Computed values

crystal  space group  system  experiment  functional  remark  result
orthorhombic Al4CuAg2  Imm2  -  -  PBEsol  -  density of states within about 0.4 eV of the Fermi energy 0.330 states/eV per atom
VNbO4  P-421m  (100) surface, 4.7 Å film  -  r²SCAN  -  ionization potential 5.69 eV
In2La6Sb  -  (10-10) slab, ~8 Å thick, indexed on the ordered crystal's axes, outermost In replaced by Ga  -  HSE06  doubtful  density of states within about 0.2 eV of the Fermi energy 1.175 states/eV per atom
AgBrCl  -  neutral Ag vacancy in a sheet, 36-atom cell, from the pure elements  -  PBEsol  -  formation energy E_f 1.38 eV
(110) tetragonal ZnAgSc4 surface  P4/mmm  6.9 Å thick film  -  LDA  -  density of states within about 0.2 eV of the Fermi energy 1.504 states/eV per atom
SC16 gallium monoarsenide  Pa-3  -  GaAs (F-43m): volume 22.59 Å³/atom (diffraction)  PBEsol  -  mean atomic volume 21.1 Å^3/atom
(100) tetragonal Pd2Ge surface  I4/mmm  13.9 Å thick film  -  HSE06  -  density of states within about 0.2 eV of the Fermi energy 0.304 states/eV per atom
trigonal AlIn3N3P  P3m1  Pb_In (next to 4 N), 1/12 substitution  -  LDA  doubtful: it includes the strain energy of another functional's geometry  substitutional energy 2.22 eV
triclinic Ir4SbAs3Te4  P1  -  -  MACE-MPA-0 (machine-learned potential)  -  VRH shear modulus G 76.53 GPa; Hill-averaged Young's modulus 191.7 GPa; maximum zone-centre phonon frequency ω_max of the modelled cell 216.1 cm^-1; mixing energy relative to IrAsTe and IrSbTe in the Pca21 structure 17.18 meV atom⁻¹; νH 0.252; longitudinal acoustic velocity (polycrystalline average) 4.641 km s⁻¹
(11-20) trigonal Hf3ScC2S2 surface  P3m1  8.4 Å thick film  -  HSE06  -  density of states within about 0.2 eV of the Fermi energy 0.308 states/eV per atom
(001) monoclinic AlVO3 surface  P21/m  14.0 Å thick film  -  HSE06  not the ground state  net magnetization 0.40 Bohr magnetons per atom
tetragonal La4AsTe3  I4/mmm  -  -  PBEsol+D3(BJ)  -  density of states within about 0.4 eV of the Fermi energy 0.584 states/eV per atom
hexagonal In3Rh2Ti3  P-62m  neutral In_Ti, 24-site supercell  -  r2SCAN+SOC  -  density of states within about 0.4 eV of the Fermi energy 0.578 states/eV per atom
SrPtTeO6  P312  neutral Sr interstitial, 27-atom cell, from the pure elements  -  PET-MAD-S 1.6 (machine-learned potential)  -  formation energy E_f -2.20 eV
hexagonal disilver carbonate  P-6  Ge_C (site 3 of 3), 1/6 substitution  undoped Ag2CO3 (monoclinic, P21/m): band gap 2.5 eV  DD-r2SCANH  -  calculated largest gap near EF 2.740 eV; calculated ε(lowest unoccupied) − ε(highest occupied) 2.740 eV
trigonal VTiZrN3  P3m1  -  -  PBEsol  -  density of states within about 0.4 eV of the Fermi energy 0.547 states/eV per atom